{"formula": "AlGaN2", "sg": "P3m1", "case": "2 + 2 superlattice", "xc": "r2SCAN", "volume [Å³ per atom]": 11}
{"formula": "C15 ZrCo2", "sg": "Fd-3m", "case": "+0.8% uniaxial strain along [001]", "lab value": "unstrained ZrCo2 (Fd-3m): volume = 13.89 Å³/atom (diffraction)", "xc": "MS2", "volume [Å³ per atom]": 13}
{"formula": "ZnHfN2", "sg": "#166", "xc": "LDA", "volume [Å³ per atom]": 11}
{"formula": "Li6PO5I", "sg": "#216", "xc": "SevenNet-0+D3(BJ) (machine-learned potential)", "volume [Å³ per atom]": 11}